Simulation summary

[r²SCAN+rVV10] 6R-TaS2 (R3m), Cr substituting for Ta (site 1 of 2), 1 in 8: spin polarization near EF = -9.30 %, largest local spin magnetic moment μ_spin = 2.658 Bohr magnetons
[r²SCAN] Ge3Si2 (I41/amd, no. 141), neutral Ge vacancy defect (Vac_{Ge}) (next to 2 Ge and 2 Si), supercell size: 30 atoms (remark: doubtful: a label or description may not fit the structure that was computed): calculated energy separation between the highest filled and lowest empty states = 0.000 eV
[PBEsol] Ta2Nb5Co6 (R-3m, no. 166), (10-11) facet, 8.4 Å thick film: DOS near EF (about ±0.2 eV) = 1.353 states/eV per atom
[PET-OMat-S (machine-learned potential)] CoPd2Ni (R3m): lowest optical phonon frequency at Γ (imaginary shown as negative) = 46.14 cm^-1
[SevenNet-l3i5 (machine-learned potential)] In6P5Sb (P3m1, no. 156), neutral In vacancy defect (Vac_{In}) (site 4 of 6), 36 atoms per supercell, pure elements as reference: formation energy E_f = 3.30 eV
[LDA] Sn3TeSe3 (P21/m, no. 11), (100) facet, 8.8 Å thick film: E_vac − EF = 5.08 eV
[DD-RSH-CAM] LiMoS2 (P-1, no. 2), N-on-S substitution (N_{S}) (site 3 of 4), 1 out of 24 (remark: doubtful): total spin magnetic moment of the cell = 1 Bohr magnetons
[HSE06] CaMg2Cu2 (I4/mmm, no. 139), (100) facet, 8.3 Å thick film (remark: doubtful): DOS near EF (about ±0.2 eV) = 0.439 states/eV per atom
[PBEsol] Mg3La4Ag (P4/mmm, no. 123), neutral interstitial N atom (N_{i}), 32 atoms per supercell, pure elements as reference: formation energy E_f = -2.54 eV
[LDA] Mg2SnSiAs4 (I-4, no. 82), (100) facet, 15.0 Å thick film (remark: doubtful: it includes the strain energy of another functional's geometry): surface energy σ = 0.86 J/m2
[TM] NbW3S8 (Pm, no. 6): DOS near EF (about ±0.4 eV) = 0.266 states/eV per atom
[r²SCAN] Sc4Co3Cu (P4/mmm): DOS near EF (about ±0.4 eV) = 0.480 states/eV per atom, spin polarization near EF = 8.06 %, largest local spin magnetic moment μ_spin = 1.055 Bohr magnetons
[HSE06] BaSrF2 (R-3m), (11-20) surface, 6.6 Å film: DOS near EF (about ±0.2 eV) = 0.254 states/eV per atom
[MACE-MPA-0 (machine-learned potential)] InAlS2 (I4/mcm, no. 140), neutral S vacancy defect (Vac_{S}), 32 atoms per supercell, pure elements as reference: formation energy E_f = 3.12 eV
[HSE06] SrLa2 (I4/mmm, no. 139), (110) facet, 10.6 Å thick film: E_vac − EF = 2.61 eV
[PET-MAD-S 1.6 (machine-learned potential)] Ba2ZnNAs (P21/m): enthalpy of formation = -0.97 eV/atom
[HSE03] CaMgPH (P4/nmm): calculated bandgap = 1.63 eV
[PET-OMAD-S (machine-learned potential)] Cu3SbS4 (P-43m): enthalpy of formation = -0.26 eV/atom [observed: Cu3SbS4 (I-42m): formation enthalpy = -248 kJ/mol (powder, 298 K, EMF)]
[HSE06] La3YO6 (R-3), P substituting for O (site 1 of 2), 1 in 24: calculated largest energy gap near the Fermi level = 2.115 eV, calculated energy separation between the highest filled and lowest empty states = 1.547 eV, total spin magnetic moment of the cell = 1 Bohr magnetons, largest local spin magnetic moment μ_spin = 0.532 Bohr magnetons
[HSE06] Rb4KI5 (Immm, no. 71), neutral interstitial H atom (H_{i}), 30 atoms per supercell, pure elements as reference: formation energy E_f = 2.22 eV
[PBEsol] TbZrSb (I4/mmm, no. 139), (100) facet, 4.2 Å thick film: calculated bandgap = 0.00 eV
[r²SCAN+rVV10] V3Cr3Mn2 (Pmmm, no. 47), neutral vanadium vacancy defect (Va_{V}) (site 2 of 3), 32 atoms per supercell, pure elements as reference: formation energy E_f = 4.45 eV
[r²SCAN+D3(BJ)-ATM] MgSb2F8, neutral F vacancy defect (Vac_{F}) (site 1 of 3) in a sheet, supercell size: 33 atoms (remark: doubtful): ionisation energy = 4.49 eV
[SOGGA] BaIr2Sn2, thin (010)-oriented layer, thickness ≈ 12 Å, indices referred to the ordered cell: calculated bandgap = 0.00 eV
[PET-OMat-S (machine-learned potential)] Zr8Al4CN3 (P-3m1, no. 164), Pb-on-Al substitution (Pb_{Al}) (site 2 of 2), 1 out of 12: ΔE_sub = 0.43 eV
[OFR2] Ca2BN2F (Pnma), (001) surface, 14.9 Å film: calculated minimum direct band gap = 2.459 eV
[r²SCAN] Zr2VN2 (C2/m, no. 12): lattice parameter a = 10.05 Å, b-axis length = 4.644 Å, unit cell dimension c = 6.147 Å, density = 6.721 g/cm³, mean distance to the closest neighbouring atom = 2.076 Å, conventional-cell β = 115.7 deg
[HSE06] Y2PdGa (P4/mmm, no. 123) (remark: doubtful: it includes the strain energy of another functional's geometry): enthalpy of formation = -0.85 eV/atom
[rev-vdW-DF2] YC3O6H3 (R3m, no. 160), Br-on-O substitution (Br_{O}) (2-fold site), 1 out of 12: calculated largest energy gap near the Fermi level = 2.851 eV, calculated energy separation between the highest filled and lowest empty states = 0.640 eV
[PBEsol] Nb5Mo7Pt2Al2 (Pm, no. 6): DOS near EF (about ±0.4 eV) = 0.907 states/eV per atom
[PBEsol] MnCo3Ru2 (Amm2, no. 38): enthalpy of formation = 0.05 eV/atom
[HSE06] In3GaAl4N8 (P-4, no. 81), neutral Ga-on-In antisite (Ga_{In}) (site 2 of 2), 32 atoms per supercell, pure elements as reference (remark: doubtful: it includes the strain energy of another functional's geometry): formation energy E_f = -1.11 eV